Calculated properties

Zr3CoNi2Al3, (10-10)-oriented slab, thickness ≈ 12 Å, indices referred to the ordered cell, Fe substituted for the outermost Ni by optB88-vdW => net magnetization 0.00 μB/atom
Pt4NiCo5 (space group Cmmm) by DFT-HSE06 => net magnetization 1.35 μB/atom
MgVI4 (space group P2/m), ultrathin sheet, 2-layer slab by DFT-r2SCAN => net magnetization 0.50 μB/atom
Ta2WMn (space group Fm-3m), (110) facet, 6.6 Å thick by HISS (remark: doubtful) => net magnetization 0.51 μB/atom
CsVMo2O8 (space group P-3m1), (10-10) facet, 14.7 Å thick by DFT-HSE06 => net magnetization 0.17 μB/atom
VCr2Mn (space group F-43m), (110) surface, 4.0 Å film by DFT-r2SCAN (remark: doubtful) => net magnetization 0.10 μB/atom
IrCo2Ni2Al5 (space group P4mm), (110) surface, 8.2 Å film by MS-B86bl => net magnetization 0.12 μB/atom
MnSe2O5 (space group C2/c), (001) facet, 10.2 Å thick by DFT-HSE06 => net magnetization 0.62 μB/atom
Co2AgCu (space group R3m), (11-20) facet, 3.9 Å thick by DFT-HSE06 (remark: doubtful: the run may have ended in a false, metastable or unconverged electronic or spin state) => net magnetization 1.04 μB/atom
MnCo4Pd (space group P2/m), (110) surface, 8.9 Å film by DFT-PBEsol => net magnetization 1.81 μB/atom
ErPd2Si2 (space group I4/mmm), (100) surface, 8.2 Å film by DFT-PBEsol => net magnetization 0.50 μB/atom
NaTmS2O8 (space group P21/m), (010) surface, 10.3 Å film by DFT-PBEsol => net magnetization 0.17 μB/atom
La3Fe2Sb3O14 (space group R-3m) by DFT-PBEsol => net magnetization 0.36 μB/atom
CuNb2O6 (space group P-1), (100) surface, 10.9 Å film by r²SCAN+D3(BJ) (remark: not the ground state) => net magnetization 0.11 μB/atom
trirutile-type NiTa2O6 by EV93 => net magnetization 0.22 μB/atom
UIrAl (space group P-62m) by DFT-PBEsol => net magnetization 0.55 μB/atom [measured: saturation moment per atom = 0.32 μB (magnetization)]